Simulation summary

Bi2HfN2S2 (I4/mmm)
functional: PBEsol
volume per atom: 18.3 Å^3/atom

LaAgS (P4/nmm)
functional: WC
volume per atom: 24.9 Å^3/atom

AgIn₂Ni₂Pd (Amm2)
functional: PBEsol
volume per atom: 17.5 Å^3/atom

Cl₆In₂KLa (R3)
functional: AM05
volume per atom: 35.8 Å^3/atom

Pt₄RuTa (F-43m)
functional: SevenNet-0 (machine-learned potential)
volume per atom: 16.6 Å^3/atom

Al₅IrMo₄ (P4/mmm)
functional: r²SCAN
volume per atom: 14.9 Å^3/atom

Fe2PtNiN (P4/mmm), at 15 GPa
functional: r²SCAN
volume per atom: 10.6 Å^3/atom

ordered Ge₁.₅Si₀.₅C (Cm), at 2.5 GPa
functional: GFN1-xTB (tight binding)
volume per atom: 15.6 Å^3/atom

AlAs₃In₂ (I4/mmm)
functional: PET-MAD-S 1.6 (machine-learned potential)
volume per atom: 21.4 Å^3/atom

Au₂PSe (R-3m)
functional: r²SCAN
volume per atom: 18.7 Å^3/atom

Cu (Fm-3m)
functional: MEAM (force field)
volume per atom: 11.8 Å^3/atom
experiment: volume 11.79 Å³/atom (293 K, diffraction)

VMo3Se7Te (P3m1)
functional: r2SCAN+D3(BJ)
volume per atom: 20.9 Å^3/atom

CoNiPt (P3m1)
functional: PBEsol
volume per atom: 12.3 Å^3/atom

HfPtSe₈Sn₂ (P2/m)
functional: vdW-DF2
volume per atom: 28.5 Å^3/atom

MoNb (Pm-3m)
functional: AM05
volume per atom: 16.2 Å^3/atom

SbRuO3 (Pm-3m)
functional: r²SCAN
volume per atom: 12.2 Å^3/atom

CoIn₁₂Ni (I4/mmm), under biaxial strain of -1.5% in the (110) plane
functional: r²SCAN
volume per atom: 22.8 Å^3/atom

PtN2 (Pa-3), -1.5% biaxial strain in the (111) plane
functional: PBEsol
volume per atom: 9.1 Å^3/atom

B₇N₄P₃ (I-4m2), +1% [100] uniaxial strain
functional: r²SCAN
volume per atom: 8.2 Å^3/atom

Cr₃Zn (Cmmm)
functional: HSE06
volume per atom: 11.7 Å^3/atom

orthorhombic CuO₂Sr, at 10 GPa
functional: r²SCAN
volume per atom: 13.1 Å^3/atom

Co₂Ge₄NiPd (Pm)
functional: PBEsol
volume per atom: 13.6 Å^3/atom

α-lithium nitride
functional: PET-OMAD-S (machine-learned potential)
volume per atom: 10.8 Å^3/atom
experiment: volume 11.36 Å³/atom (diffraction)

GeHfO₃ (R3m)
functional: r²SCAN
volume per atom: 13.9 Å^3/atom

ordered HfS₀.₅Se₁.₅ (P3m1)
functional: r2SCAN+D3(BJ)
volume per atom: 24.3 Å^3/atom

CSi₄Sn₃ (Pmm2)
functional: r²SCAN
volume per atom: 22.0 Å^3/atom

ordered In₀.₅Ga₀.₅Bi (I-42d), under biaxial strain of +3.6% in the (001) plane
functional: PET-OMAD-S (machine-learned potential)
volume per atom: 35.5 Å^3/atom

B₂PbSe₆Sr (R-3)
functional: PBEsol
volume per atom: 27.5 Å^3/atom

La2Ni4AlSi3 (P-4m2)
functional: vdW-DF-cx
volume per atom: 16.2 Å^3/atom

CaHfN₂ (R-3m), P2/m-type ordering
functional: r²SCAN
volume per atom: 13.0 Å^3/atom

Al₅AsGaN₅ (P1), under biaxial strain of -1.2% in the (001) plane
functional: r²SCAN
volume per atom: 12.0 Å^3/atom

Co₃Fe₈Ni₃Pt₂ (Amm2), under biaxial strain of +1.6% in the (100) plane
functional: EAM (force field)
volume per atom: 11.8 Å^3/atom